DFT results

[r²SCAN] MgLaRhGe2 (100) (I-4m2, tetragonal), slab thickness = 10.4 Å: density of states within about 0.2 eV of the Fermi energy = 0.564 states/eV per atom
[GGA-PBEsol] kaliochalcite (KH3Cu2S2O10), neutral O monovacancy (site 3 of 4), 36-atom supercell: net μ_spin per cell = 4 μ_B, maximum atom-resolved spin moment = 0.631 μ_B
[LDA] Ca4BiTe2I (I4/mmm), (100) surface, 9.5 Å film: ionization energy = 4.28 eV
[GGA-PBEsol] LaBS3 (P21/m): theoretical Eg = 1.14 eV; vs experiment: LaBS3 (Pna21): band gap 3.18 eV